How well do first-principles methods describe Co3Al2Si3O12 (Ia-3d)?

Lattice constant a
- calculated, AM05: 11.43 Å
- calculated, r²SCANh: 11.41 Å
- calculated, optB86b-vdW: 11.48 Å
- calculated, BLYP: 11.66 Å
- calculated, r2SCAN: 11.44 Å
- calculated, PBEsol: 11.42 Å
- calculated, PBE0: 11.45 Å
- calculated, PBE: 11.56 Å
- calculated, LAK: 11.51 Å
- calculated, LDA: 11.29 Å
- calculated, HSE06: 11.45 Å
- calculated, vdW-DF-cx: 11.45 Å
- calculated, rVV10: 11.58 Å
- calculated, r²SCAN+D4: 11.41 Å
- measured: 11.46 Å (diffraction)
- measured: 11.459 Å (diffraction)

Volume
- calculated, AM05: 9.34 Å³/atom
- calculated, r²SCANh: 9.29 Å³/atom
- calculated, BEEF-vdW: 9.74 Å³/atom
- calculated, optB86b-vdW: 9.45 Å³/atom
- calculated, PBEsol: 9.3 Å³/atom
- calculated, HSEsol: 9.15 Å³/atom
- calculated, revTPSS: 9.41 Å³/atom
- calculated, LDA: 8.99 Å³/atom
- calculated, PBE0: 9.38 Å³/atom
- calculated, HSE06: 9.38 Å³/atom
- calculated, PBE: 9.64 Å³/atom
- calculated, r²SCAN+rVV10: 9.28 Å³/atom
- calculated, r2SCAN: 9.35 Å³/atom
- calculated, optB88-vdW: 9.53 Å³/atom
- measured: 9.40 Å³/atom (diffraction)
- measured: 9.41 Å³/atom (diffraction)